{"formula": "Nb5V4O12", "sg": "Pm", "xc": "r2SCAN+U", "net moment [μB per atom]": 0.24}
{"formula": "monoclinic HgIn₄S₆", "sg": "C2/m", "xc": "r2SCAN+rVV10", "calculated band gap [eV]": 0.00}
{"formula": "monoclinic Cu₃AgP₈", "sg": "Pc", "xc": "DFT-r2SCAN", "volume [Å³ per atom]": 16.8}
{"formula": "monoclinic RuAs₄", "sg": "P2₁/c", "xc": "DFT-HSE06", "calculated band gap [eV]": 0.72}
{"formula": "orthorhombic TiNi₄H", "sg": "Cmmm", "xc": "r2SCAN, harmonic", "lowest optical phonon at Γ (negative if imaginary) by r2SCAN [cm⁻¹]": 45, "highest phonon at Γ without the LO shift by r2SCAN [cm⁻¹]": 882, "lowest phonon among the waves that double the cell (negative if imaginary) by r2SCAN [cm⁻¹]": 22, "most imaginary phonon (negative, or 0 if there is none) by r2SCAN [cm⁻¹]": 0, "top of the phonon spectrum by r2SCAN [cm⁻¹]": 989, "mean phonon frequency by r2SCAN [cm⁻¹]": 294}
{"formula": "cubic Mn₄Ni₃As₄", "sg": "P4̄3m", "case": "(321) surface", "xc": "DFT-r2SCAN", "surface energy [J/m²]": 1.35}
{"formula": "cubic Tl₂SnI₆", "sg": "Fm3̄m", "xc": "DFT-r2SCAN", "net moment [μB per atom]": 0.00}
{"formula": "CrBO3", "sg": "R-3c", "case": "temperature: 300", "xc": "r2SCAN+U", "share of the heat-carrying phonons' scattering that is by four-phonon collisions at 300 K by the Boltzmann equation in r2SCAN+U [%]": 2.7, "free path beyond which half of the heat is carried at 300 K by the Boltzmann equation in r2SCAN+U [nm]": 74.0}
{"formula": "trigonal SrZn₂Sb₂", "sg": "P3̄m1", "xc": "DFT-HSE06", "calculated band gap [eV]": 0.38, "experiment": "band gap 0.27 eV (polycrystal, thermal gap from the Seebeck maximum)"}
{"formula": "triclinic CuNi₃O₇", "sg": "P1̄", "xc": "DFT-r2SCAN", "shear modulus [GPa]": 39, "Young's modulus [GPa]": 103}
{"formula": "cubic Cr₃Ga", "sg": "Fm3̄m", "xc": "DFT-r2SCAN", "calculated band gap [eV]": 0.00}
{"formula": "rhombohedral Lu₂Cu₃Zn₈Al₆", "sg": "R3̄m", "xc": "DFT-r2SCAN", "volume [Å³ per atom]": 15.2}